{"compound": "tetragonal B2 P1 Sb1", "space_group": "I-42d", "method": "Hartree-Fock", "V/N [Å3/atom]": 14.8}
{"compound": "monoclinic SiF₄ (tetrafluorosilane)", "space_group": "C2/c", "method": "r²SCAN+D3(BJ)", "V/N [Å3/atom]": 13.6, "expt.": "SiF4 (I-43m): volume = 15.83 Å³/atom (diffraction)"}
{"compound": "monoclinic Cd4 Hg6 S3 Se6 Te1", "space_group": "Pm", "method": "DFT (PBEsol)", "⟨d⟩ from the Hg site to its 4 NNs [Å]": 2.648}
{"compound": "rock-salt calcia", "space_group": "Fm-3m", "method": "DFT (PBEsol)", "V/N [Å3/atom]": 13.6, "expt.": "volume = 13.91 Å³/atom (diffraction)"}
{"compound": "tetragonal Si2 W3", "space_group": "P4/mbm", "system": "(001) in-plane biaxial strain of +2%", "method": "PET-OMat-S (machine-learned potential)", "elastic strain energy [meV/atom]": 7.800, "mean in-plane normal stress in the tension-positive convention [GPa]": 4.544}
{"compound": "orthorhombic Fe1 Mn2 Si2", "space_group": "Immm", "method": "DFT (r2SCAN)", "bulk modulus K [GPa]": 138}
{"compound": "PdSBr", "space_group": "C2/m", "system": "-1.5% biaxial strain in the (001) plane", "method": "TASK", "calculated smallest direct gap [eV]": 1.157}
{"compound": "trigonal Ga2 S1 Se2", "space_group": "P-3m1", "method": "HSE12", "calculated smallest direct gap [eV]": 1.309}